First-principles data

Task: estimate the rev-vdW-DF2 result for ZrSe₃ (space group P2₁/m) (+1.5% uniaxial deformation along [100]).
Answer: volume per atom 24.1 Å³ per atom
Experiment gives unstrained ZrSe3 (P21/m) a volume of 23.89 Å³/atom (diffraction).

Q: What does PBEsol give for ScCu2 (space group I4/mmm)?
A: The volume per atom is 14.6 Å³ per atom.

Task: estimate the PBE result for Zr₂CN (space group P4/mmm) (+1.2% equibiaxial strain in (001)).
Answer: N(E) within ~0.2 eV of E_F 0.258 states/eV per atom, average v_F 7.824 10⁵ m/s, strain energy 5.821 meV per atom and average of the two in-plane principal stresses (tension taken as positive) 6.173 GPa

Task: estimate the PBE result for TiW3CN3 (space group P3m1) (remark: doubtful).
Answer: net magnetization 0.07 μ_B/atom

Task: estimate the SevenNet-l3i5 (machine-learned potential) result for HfZr₂NbS₈ (space group Pmm2).
Answer: volume per atom 20.8 Å³ per atom

Q: What does r2SCAN+D3(BJ)-ATM give for In₃B₅N₈ (space group P3m1)?
A: The volume per atom is 11.4 Å³ per atom.

Q: What does r2SCAN+rVV10 give for CuSe (space group P4/nmm) (+1.6% uniaxial deformation along [110])?
A: The N(E) within ~0.2 eV of E_F is 0.692 states/eV per atom, the average v_F is 4.553 10⁵ m/s, the strain energy is 0.819 meV per atom and the axial stress under uniaxial loading (tensile positive) is 0.942 GPa.

Task: estimate the PBEsol result for CuGaO₂ (space group P6₃/mmc) (keeping the CuAlO₂ lattice) (remark: without LO-TO splitting).
Answer: highest-frequency Γ mode without LO–TO splitting 842 cm⁻¹
When unstrained CuGaO2 (rhombohedral delafossite, R-3m) is measured, the highest zone-centre phonon is 729 cm⁻¹ (Raman spectroscopy).

Task: estimate the PBEsol result for YHg (space group Pm-3m).
Answer: volumetric mass density 9.754 g/cm^3, mean nearest-neighbour distance 3.175 Å, a-axis length 3.666 Å and Hg-site bond length averaged over the 8 nearest neighbours 3.175 Å
When it is measured, a = 3.68 Å (diffraction).

Q: What does optB88-vdW give for CSnO₄ (space group C2)?
A: The formation energy from the elements is -1.26 eV/atom.

Task: estimate the PBEsol result for wurtzite AlAs (keeping the GaAs lattice) (remark: without LO-TO splitting).
Answer: highest-frequency Γ mode without LO–TO splitting 356 cm⁻¹
Experiment gives unstrained AlAs (zinc blende, F-43m) a highest zone-centre phonon of 363 cm⁻¹ (Raman).

Q: What does PET-OMAD-S (machine-learned potential) give for InGaAsSb (space group R3m) (+3% biaxial strain in the (0001) plane, other dimensions held)?
A: The strain energy is 16.09 meV per atom and the average of the two in-plane principal stresses (tension taken as positive) is 2.853 GPa.

Task: estimate the WC result for Fe₃Se₄ (space group C2/m).
Answer: total density of states (TDOS) at E_F 0.836 states/eV per atom, spin polarisation of the electronic states near the Fermi level -28.51 % and maximum site-projected spin moment 1.547 Bohr magnetons
As measured, Fe3Se4 (C2/m) has an ordered moment of 2.27 μB (monoclinic, pseudo NiAs type, powder, for Fe, 4.2 K, Fe(2) site, 4(i), neutron diffraction).

Q: What does LDA give for La₂RuAlO₆ (space group P4/mmm) (P = 8 GPa)?
A: The a-axis length is 5.367 Å, the c-axis length is 3.741 Å, the volumetric mass density is 7.733 g/cm^3, the mean nearest-neighbour distance is 2.007 Å, the shortest O nearest-neighbour distance is 1.826 Å and the distance from oxygen to the furthest atom in its first coordination sphere is 1.969 Å.

Q: What does PBE give for Fe₅NiO₈ (space group R-3m) (-1.5% equibiaxial strain in (10-10)) (remark: not the ground state; doubtful)?
A: The net magnetization is 0.71 μ_B/atom.

Q: What does PBEsol give for a nanosheet of MoSe₂ (biaxial in-plane strain ε = +2.25%)?
A: The conduction band minimum below the vacuum level is 4.11 eV.